Computed values

We ran HISS on NiAuSn4 (P4/mmm) and found that its computed VBM–CBM gap is 0.0 eV. We ran PBEsol on Fe2CoNi3 (P2/m) (in the Fe2CoPt3 lattice) and found that its computed VBM–CBM gap is 0.0 eV. When TaMoAsP (Imm2) (in the TaNbAsP lattice) is calculated with HISS, the computed VBM–CBM gap is 0.0 eV. We ran DSH on Rb2Li2ThO4 (C2/m) ((010) biaxial strain, ε∥ = +2.25%, ε⊥ = 0) and found that its computed VBM–CBM gap is 6.6 eV. In experiments on BaAl2O4 (P63), the optical gap is 6.5 eV (roughly, at 10 K, by ultraviolet excitation spectroscopy, on a powder). When barium aluminate (P6_322) (+1.5% uniaxial deformation along [1-100]) is calculated with HSE06, the computed VBM–CBM gap is 5.6 eV. When MgPb3Sn2Te6 (C2/m) is calculated with SCAN+rVV10, the computed VBM–CBM gap is 0.6 eV. Measurements on LiGaO2 (Pna21) find a band gap of 5.6 eV (powder, optical band gap). We ran DD-r2SCANH on LiGaO2 (I-42d) and found that its computed VBM–CBM gap is 6.6 eV. We ran optB88-vdW on Sn5SSeTe3 (Cm) and found that its computed VBM–CBM gap is 0.0 eV. When Zr6C5 (C2/m) (in the Ti6C5 lattice) is calculated with HSEsol, the computed VBM–CBM gap is 0.0 eV. We ran PBEsol on Pd4GeSi (P4mm) (in the Ni4GeSi lattice) and found that its computed VBM–CBM gap is 0.0 eV. When Ga4Al2P5Sb (P3m1) is calculated with PBEsol, the computed VBM–CBM gap is 0.0 eV. When unstrained ZnGeP2 (I-42d) is measured, the band gap is 2.2 eV. When zinc germanium phosphide (P-4m2) (biaxial ε∥ = +1%, (001) plane) is calculated with MN12-SX, the computed VBM–CBM gap is 0.5 eV.